Simulation summary

- Ba₄Mg₃Zn (P4/mmm): PET-MAD-S 1.6 (machine-learned potential) (remark: without LO-TO splitting) highest-frequency Γ mode without LO–TO splitting 153 cm-1
- O'3-sodium nickel dioxide (C2/m), ε_biax = +1.5% in the (001) plane: PBEsol computed bandgap energy 0.00 eV
- iridium diboride (IrB₂) (Pmmn), at 15 GPa: WC computed bandgap energy 0.00 eV
- In₃Ni₄Sn₃ (P3m1): PET-OMat-S (machine-learned potential) (remark: without LO-TO splitting) highest-frequency Γ mode without LO–TO splitting 214 cm-1
- Ba₃GeS₄ (P4/mmm), in the unit cell of Ba₃SnS₄: DD-PBE0 computed bandgap energy 2.00 eV
- HfSn2Se3S3 (R3): r²SCAN-L (remark: doubtful: it includes the strain energy of another functional's geometry) ΔH_f -0.79 eV atom⁻¹
- Cu3VSe4 (P-43m), started as P-43m: PBEsol ΔH_f -0.46 eV atom⁻¹
- AlNb2Mo (P4/mmm): PET-OMat-S (machine-learned potential) ΔH_f -0.16 eV atom⁻¹
- Co2Pt2Ni7 (C2/m): EAM (force field) bulk elastic modulus 192 GPa
- rhombohedral KNbO3 (R3m), -4.5% biaxial strain in the (11-20) plane, other dimensions held: WC E_strain 72.72 meV/atom, mean in-plane stress σ_∥ (positive = tensile) -23.52 GPa
- BaSr4La (Amm2): PBEsol ΔH_f 0.11 eV atom⁻¹
- LaYTa2O8 (P2): HSEsol computed bandgap energy 5.45 eV
- thallium lead triiodide (TlPbI₃) (Cmcm): LAK electron effective mass m* 0.40 m0
- CaO₁₂Sr₃ (C2): HSE06 electron effective mass m* 1.26 m0
- HfNi₂Si₂ (I4/mmm), uniaxial [100] strain of -0.75%: r2SCAN atomic volume 13.3 Å³/atom
- tungstic oxide (WO₃) (P4̄2₁m): SOGGA11 (remark: doubtful) electron effective mass m* 0.28 m0; vs measured: WO3 (P21/c): electron mass 0.9 m_e (298 K, approximate value)
- VWMo2Se8 (Imm2): rev-vdW-DF2 ΔH_f -0.65 eV atom⁻¹
- Rh₄ScZnZr₂ (R3̄m): rMS-RPBEl (remark: doubtful: it includes the strain energy of another functional's geometry) ΔH_f -0.84 eV atom⁻¹
- AlLa₂Pd (P4/mmm): RPA@PBEsol (remark: doubtful: it includes the strain energy of another functional's geometry) ΔH_f -0.45 eV atom⁻¹
- Sr2RhCoN (P4/mmm): MACE-MPA-0 (machine-learned potential) atomic volume 21.9 Å³/atom
- Zr3IrCo2 (P-3m1): r2SCAN (remark: not the ground state) DOS within ~0.4 eV of E_F 0.536 states/eV per atom, spin polarization ratio near the Fermi energy 47.13 %, largest atomic spin magnetic moment 1.593 μ_B
- LaPbRuSi (P2₁/m): PBEsol bulk elastic modulus 100 GPa
- Co₈NbTa₂W (P4̄m2): SevenNet-0 (machine-learned potential) atomic volume 12.6 Å³/atom
- BaBiFMg (P4/nmm): HSE06 computed bandgap energy 1.52 eV; vs measured: band gap 0.9 eV (LaOAgS-type (1111) tetragonal, powder, diffuse reflectance)